How well do first-principles methods describe C18H10O4 (P-1)?

Volume: experiment: 10.14 Å³/atom (173 K, diffraction) | calculated: rVV10 9.739 Å³/atom; r²SCAN+D3(BJ) 9.755 Å³/atom; r²SCAN+rVV10 9.63 Å³/atom; r²SCAN+D3(BJ)-ATM 9.864 Å³/atom